First-principles data

Formula; Space group; Case; Functional; Computed E_g [eV]; experimental value
RuO2; P42/mnm; biaxially strained by +2.4% in the (001) plane; r2SCAN; 0.00; unstrained RuO2 (rutile, P42/mnm): band gap 0 eV (metallic, no gap)
CoAgSi2; Pmc21; biaxially strained by -2% in the (100) plane; r2SCAN; 0.00; -
α-NiS; -; under uniaxial strain of -1.5% in the [1-100] direction; LDA; 0.00; unstrained NiS (hexagonal NiAs-type, low-temperature phase, P63/mmc): band gap 0.15 eV (single crystal, optical reflectivity)
ScCuS2; P3m1; -; HSEsol; 1.79; band gap 2.05 eV (powder, diffuse reflection spectroscopy)
CuAl3; Pm-3m; -; PBEsol; 0.00; -
YScO3; P63/mmc; +1.6% uniaxial strain along [1-100]; GW (G₀W₀@PBEsol); 5.38; YScO3 (amorphous): band gap 6.0 eV (film)
W2MoSi6; C222; -; HSE06; 0.36; -
ZrTa3Si2; Pmc21; biaxially strained by +1.5% in the (001) plane; PBE; 0.00; -
InGaAl2O6; Cm; (010) biaxial strain, ε_∥ = +1.5%, ε_⊥ = 0; PBE+D3(BJ); 2.57; -
ordered GaP0.5As0.5; P3m1; biaxially strained by -2% in the (10-10) plane; HSE06@PBE; 1.41; unstrained GaP0.5As0.5 (alloy, F-43m): band gap 2.0 eV (300 K)
BiGaO3; R3c; -; PBE; 2.80; -
InGaN2; P-4m2; -; GW (G₀W₀@PBE); 0.58; In0.5Ga0.5N (alloy, wurtzite, P63mc): band gap 1.75 eV (film, 295 K, optical absorption)